First-principles data

formula, symmetry, case, functional, remark, volume [Å³/atom], experimental value
Ge2Sn2STe3, P4mm, -, PET-OMat-S (machine-learned potential), -, 28.7, -
TiPd5Si, P4/mmm, -, DFT-PBEsol, -, 14.7, -
Ni2ZrTi, #12, external pressure of 2.5 GPa, MACE-MPA-0 (machine-learned potential), -, 15.1, -
CaNbVO6, #2, "P-1-type order, 33% pairs of dissimilar atoms", DFT-PBEsol, doubtful: it relaxed to a cell whose proportions differ from the given one's by over 8%, 13.0, -
MgLa3Ce3Sn, #115, +1% equibiaxial strain in (110), DFT-PBEsol, -, 28.8, -
A15 Nb3Ir, -, -2.4% equibiaxial strain in (111), MACE-MPA-0 (machine-learned potential), -, 17.0, unstrained Nb3Ir (Pm-3n): volume 16.92 Å³/atom (diffraction)
BeZnSe2, #8, +1.6% axial strain in the [010] direction, DFT-PBEsol, -, 19.7, -
AgCuCdSiS4, #82, -, DFT-PBEsol, -, 20.0, -
rhombohedral NiLa2MnO6, R-3, -, DFT-PBEsol, -, 11.3, -
Pt5CuP, #123, +1.5% equibiaxial strain in (001), DFT-PBEsol, -, 14.8, -
Co4Sn, #166, -, DFT (LDA), -, 12.4, -
SnSi3O8, #71, -, MACE-MPA-0 (machine-learned potential), -, 9.2, -
Hg2Mg3Se4Te, Imm2, -, MACE-MPA-0 (machine-learned potential), -, 30.0, -
C6H22Cl4N2Sn, #2, -, rVV10, -, 10.4, "volume 10.92 Å³/atom (297 K, diffraction)"
Fe5Pb2Ge, #139, -, SevenNet-0 (machine-learned potential), -, 15.4, -
HgZn4SeTe4, #8, external pressure of 1.5 GPa, Stillinger-Weber (force field), -, 27.4, -
CoPO, #198, -, DFT-HSE06, -, 10.3, -
PdPtGe2S6, #8, -, rev-vdW-DF2, -, 21.5, -
Ca2CdO3, #164, -, DFT-PBEsol, -, 13.4, -
CdH12TeO9, #146, external pressure of 1.5 GPa, DFT-PBEsol, -, 8.8, -
Pd8Mn, #139, ↑↓↑↓ spin stacking of (101) planes, DFT-PBEsol, -, 14.4, -
Na2WBr6, #225, -, MACE-MPA-0 (machine-learned potential), -, 32.3, -
cubic BaTiO3, -, external pressure of 8 GPa, PET-OMat-S (machine-learned potential), -, 12.5, BaTiO3 (Pm-3m) at ambient pressure: volume 12.89 Å³/atom (diffraction)
Ti2MnIn, #123, -, DFT (LDA), -, 15.1, -